- Ca2InO3F in P4/nmm: r2SCAN atomic volume 15 Å³/atom
- Ni2Si in Pmmn: r2SCAN+rVV10 E_form -0.5 eV/atom [experiment: Ni2Si (δ, orthorhombic, Pnma): formation enthalpy -33.6 kcal/mol]
- ScCuTe2 in R3m: MACE-MPA-0 (machine-learned potential) incompressibility 53 GPa
- PtNiGe2Si2 in R-3m, no. 166, +1.2% [0001] uniaxial strain: PBEsol lowest q = 0 optical phonon frequency ν_opt (minus sign if imaginary) 57.37 1/cm
- magnesium bismuth oxide MgBi4O8 in P-1, no. 2, +1% (001) biaxial strain: PET-OMAD-S+D3(BJ) (machine-learned potential) energy relative to the unstrained structure 1.654 meV per atom, average in-plane stress (tensile positive) 1.757 GPa
- ordered In0.2Al0.8P0.8As0.2 in R3m, no. 160: HSE06 theoretical E_gap 1.9 eV
- chalcopyrite CuBTe2: PET-OMAD-S (machine-learned potential) C44 53.45 GPa, VRH Poisson's ratio 0.277, polycrystalline P-wave velocity 4.543 km s⁻¹, transverse acoustic velocity vT in polycrystalline form 2.523 km s⁻¹, Debye temperature ΘD from the average sound velocity 301.8 K
- La-Sc-In compound LaSc2In in P4/mmm, no. 123, at the lattice parameters of LaY2In: HSE06 electronic DOS in a window of about ±0.2 eV centered on the Fermi energy 0.923 states/eV per atom, mean magnitude of the group velocity on the Fermi surface 2.779 10⁵ m/s
- Re-Rh compound ReRh2 in Cmcm, no. 63, under 7.5 GPa pressure: r2SCAN (remark: without LO-TO splitting) highest phonon wavenumber at q = 0 (without LO–TO splitting) 271 1/cm
- Zr-V compound ZrV2 in I4/mmm, no. 139: r2SCAN+SOC atomic volume 17 Å³/atom [experiment: ZrV2 (Fd-3m): volume 17.15 Å³/atom (diffraction)]
- YPdCd4 in F-43m: PET-MAD-S 1.6 (machine-learned potential) lowest q = 0 optical phonon frequency ν_opt (minus sign if imaginary) -36.01 1/cm
- AgHg2ScSe3S in Cm: MS0 (remark: doubtful: it includes the strain energy of another functional's geometry) E_form -0.6 eV/atom
- ordered W0.75Mo0.25 in Cmmm, no. 65: r2SCAN atomic volume 16 Å³/atom
- yttrium zirconium titanium nitride Y3Zr2TiN6 in C2/m, no. 12: PET-OMAD-S (machine-learned potential) transverse acoustic velocity vT in polycrystalline form 4.732 km s⁻¹, Debye temperature ΘD from the average sound velocity 673.2 K
- ordered Ge0.5Si1.5C3 in Cm, no. 8: GFN1-xTB (tight binding) (remark: doubtful: it relaxed to a cell whose proportions differ from the given one's by over 8%) incompressibility 170 GPa
- Cs2MgH4 in I4/mmm: DSH theoretical E_gap 5.3 eV
- Pb4CdS3Se2 in I4mm, no. 107, +2.25% biaxial strain in (110), no Poisson relaxation: PBEsol lowest q = 0 optical phonon frequency ν_opt (minus sign if imaginary) -49.12 1/cm
- calcium yttrium selenide CaY4Se7 in Cm, no. 8: PET-OMat-S (machine-learned potential) E_form -1.9 eV/atom
- barium scandium sodium oxide Ba2ScNaO4 in P4/mmm, no. 123: r2SCAN (remark: doubtful) ⟨ε∞⟩ 4.191, mean long-wavelength refractive index 2.047
- LiYSSe in R3m, no. 160: r2SCAN+D3(BJ) (remark: without LO-TO splitting) highest phonon wavenumber at q = 0 (without LO–TO splitting) 302 1/cm
- ordered Rb0.5K0.5SbS2 in C2, no. 5: PET-OMat-S+D3(BJ) (machine-learned potential) E_form -0.8 eV/atom
- La2Rh2Ag in P2/m, -2.4% biaxial strain in the (001) plane: r2SCAN longest La bond length in the first coordination shell 2.796 angstrom, (001) out-of-plane strain 1.812 %
- Ra-Cd-Bi compound RaCd2Bi2 in P-3m1, no. 164: HSE06 lowest q = 0 optical phonon frequency ν_opt (minus sign if imaginary) 31.40 1/cm
- zirconium oxide ZrO2 in P42/nmc, no. 137: r2SCAN highest Gamma-point phonon wavenumber of the calculated cell 646.8 1/cm
- ordered GaP0.2As0.4Sb0.4 in Imm2, no. 44: r2SCAN lowest q = 0 optical phonon frequency ν_opt (minus sign if imaginary) 50.90 1/cm
- ScGaSe2O6F2 in Pm, no. 6: OFR2 (remark: doubtful) hole effective mass (harmonic mean over directions) 2.298 m_0
- Sr-Pt-Bi compound SrPtBi2 in Cmmm, no. 65: OFR2 E_form -0.6 eV/atom
- TiSn3S3Se5 in P3m1, no. 156, ε = +1.6% along [1-100], all other strain components zero: rVV10 mean nearest-neighbour distance 2.648 angstrom, d_min(S–first shell) 2.426 angstrom, longest S bond length in the first coordination shell 2.671 angstrom
- Zr-Cu-In compound ZrCuIn in P63mc, no. 186: SevenNet-l3i5 (machine-learned potential) (remark: doubtful: it relaxed to a cell whose proportions differ from the given one's by over 8%) isotropic shear modulus μ (Hill approximation) 23.58 GPa, Young's modulus (Voigt–Reuss–Hill average) 65.65 GPa, C11 141.9 GPa, C12 92.73 GPa, C13 92.37 GPa, C33 100.5 GPa
- BaMgSe2O6 in R-3, no. 148: PBEsol Debye temperature ΘD from the average sound velocity 321.8 K
- vanadium tantalum carbide VTaC in P21/m, no. 11: PBEsol (remark: without LO-TO splitting) highest phonon wavenumber at q = 0 (without LO–TO splitting) 711 1/cm
- ordered LiMg0.5Zn0.5H3 in R3, no. 146: r2SCAN static dielectric constant 14